Task: estimate the HISS+SOC result for cubic HfNiCuIn (space group F-43m).
Answer: elastic stiffness coefficient c44 94.50 GPa, ν_H 0.303, aggregate compressional wave velocity V_P 4.633 km/s, transverse acoustic velocity v_T in polycrystalline form 2.464 km/s and θ_D from the mean sound velocity 328.7 K

Task: estimate the r2SCAN meta-GGA result for rhombohedral HgZn3S3Te (space group R3m) (+0.8% uniaxial strain along [1-100]).
Answer: unit-cell parameter c 40.24 angstrom, calculated density 5.583 g cm⁻³, average nearest-neighbor distance 2.410 angstrom, shortest Hg–neighbor distance in the first coordination shell 2.498 angstrom, distance from Hg to its farthest first-shell neighbor 2.787 angstrom and mean lateral strain ε_lat -0.315 %

Q: What does r2SCAN meta-GGA give for rhombohedral La3FeBi (space group R3m)?
A: The ΔE_f is -0.43 eV per atom.

Task: estimate the HSE06 hybrid DFT result for monoclinic V4Cr3Fe (space group C2).
Answer: electronic density of states near the Fermi level (within about 0.4 eV) 0.455 states/eV per atom and highest Gamma-point phonon wavenumber of the calculated cell 343.5 1/cm

Task: estimate the HSE06 hybrid DFT result for tetragonal Sr2LaNbO6 (space group I4/m).
Answer: ΔE_f -3.13 eV per atom

Task: estimate the SCAN result for tetragonal Ru2ZnP (space group P4/mmm).
Answer: electronic density of states near the Fermi level (within about 0.2 eV) 0.557 states/eV per atom and average v_F 4.089 10⁵ m/s

Q: What does MS1 give for rhombohedral Li4ZnN2 (space group R-3m)?
A: The mean atomic volume is 10.0 Å³ per atom.

Q: What does HSE06 hybrid DFT give for tetragonal Be2SnGeAs4 (space group I-4) (+2% biaxial strain in the (001) plane, other dimensions held)?
A: The theoretical E_g is 1.31 eV.

Task: estimate the SevenNet-0 (machine-learned potential) result for rhombohedral Au2CuSn (space group R3m).
Answer: Hill shear modulus 4.65 GPa, VRH Young's modulus 13.72 GPa, elastic stiffness coefficient c11 108.6 GPa, elastic stiffness coefficient c12 95.01 GPa, elastic stiffness coefficient c13 80.08 GPa and elastic stiffness coefficient c33 90.53 GPa

Q: What does GGA-PBEsol give for triclinic RbCdSbBr3Cl3 (space group P1) (+1.6% uniaxial strain along [100])?
A: The lowest optical-branch frequency at the BZ center (negative for an imaginary mode) is 23.97 1/cm, the one-third of the trace of the high-frequency dielectric tensor is 3.481 and the directionally averaged long-wavelength refractive index is 1.866.

Task: estimate the PET-OMat-S (machine-learned potential) result for tetragonal Ag4Si (space group I-42m).
Answer: bulk elastic modulus 77 GPa

Task: estimate the HSE06+D3(BJ) result for trigonal Bi4S4ICl3 (space group P3m1).
Answer: Hill shear modulus 13.68 GPa, VRH Young's modulus 34.95 GPa, elastic stiffness coefficient c11 66.95 GPa, elastic stiffness coefficient c12 22.43 GPa, elastic stiffness coefficient c13 14.25 GPa and elastic stiffness coefficient c33 26.87 GPa

Q: What does r2SCAN meta-GGA give for orthorhombic RhPdAg4 (space group Pmmm)?
A: The electronic density of states near the Fermi level (within about 0.2 eV) is 0.428 states/eV per atom, the DOS spin polarization near E_F is -31.66 % and the maximum local spin moment is 0.800 Bohr magnetons.

Q: What does GGA-PBEsol give for monoclinic LuScAu2O6 (space group P2/m) (+3% biaxial strain in the (100) plane)?
A: The mean atomic volume is 13.9 Å³ per atom.

Q: What does r2SCAN-L give for WAu4 (space group R-3m)?
A: The electronic density of states near the Fermi level (within about 0.2 eV) is 0.525 states/eV per atom.

Q: What does SOGGA give for PtPd (space group I41/amd)?
A: The electronic density of states near the Fermi level (within about 0.2 eV) is 1.885 states/eV per atom, the average v_F is 2.953 10⁵ m/s, the polarization-averaged intraband plasma energy is 6.697 eV, the in-plane Drude plasma frequency is 7.027 eV, the bare c-axis plasma frequency ω_p,c is 5.981 eV and the ⟨ρλ⟩ (orientational average) is 4.355 10⁻¹⁶ Ω m².

Task: estimate the GGA-PBEsol result for tetragonal VMo2B2 (space group P4/mbm).
Answer: theoretical E_g 0.00 eV

Task: estimate the HSE06 hybrid DFT result for orthorhombic SrTiSi2O7 (space group Cmcm).
Answer: theoretical E_g^dir 5.828 eV

Q: What does HSE06 hybrid DFT give for rhombohedral CsNa2InCl6 (space group R3)?
A: The calculated density is 2.838 g cm⁻³, the average nearest-neighbor distance is 2.673 angstrom, the cell parameter a is 7.202 angstrom, the unit-cell parameter c is 19.79 angstrom and the ⟨d⟩ from the Na site to its 6 NNs is 2.881 angstrom.

As measured, Hf2Ge (I4/mcm) has a resistivity of 40 μΩ cm (polycrystal, 293 K, four-probe).
Q: What does GGA-PBEsol give for tetragonal Hf2Ge (space group I4/mcm)?
A: The resistivity ρ at 300 K is 22.0 μΩ-cm.

Q: What does MACE-MPA-0 (machine-learned potential) give for monoclinic Na2Li2HfO4 (space group C2/m) (remark: without LO-TO splitting)?
A: The top zone-centre optical mode is 600 1/cm.

Task: estimate the GGA-PBEsol result for orthorhombic Al4PAs2Sb (space group Pmm2) (remark: doubtful).
Answer: one-third of the trace of the high-frequency dielectric tensor 9.990, Tr(κ_L)/3 at 300 K 27.94 W m-1 K-1, isotopically pure lattice thermal conductivity κ_pure at 300 K, averaged over x, y and z 28.20 W m-1 K-1 and directionally averaged long-wavelength refractive index 3.161

Task: estimate the r2SCAN meta-GGA result for trigonal Cd3Be3Se5Te (space group P3m1).
Answer: ΔE_f -0.68 eV per atom

Task: estimate the GGA-PBEsol result for monoclinic NbSi4GeC4 (space group Cm).
Answer: θ_D from the mean sound velocity 633.4 K